First-principles data

Formula & Symmetry & measured & Theory & Cell volume per atom [A^3/atom] \\
\hline
ZrTiSi & P4/nmm, no. 129 & - & DFT (r2SCAN) & 17.7 \\
Na7CuMo4O16 & P2/m & - & DFT (r2SCAN) & 13.0 \\
Ba3HfSn2O9 & P4/mmm, no. 123 & - & DFT (r2SCAN) & 14.3 \\
zinc tin nitride & P-4m2, no. 115 & - & r2SCAN+rVV10 & 13.4 \\
Gd2GeO5 & P21/c & - & r2SCAN+rVV10 & 13.5 \\
Li3Co2Mn3O8 & Fmm2, no. 42 & - & r2SCAN+U & 9.4 \\
gamma-FeO(OH) & Cmc21 & volume = 9.32 Å³/atom (diffraction) & r2SCAN+U & 9.3 \\
KNb2N3 & R-3m, no. 166 & - & DFT (r2SCAN) & 12.5 \\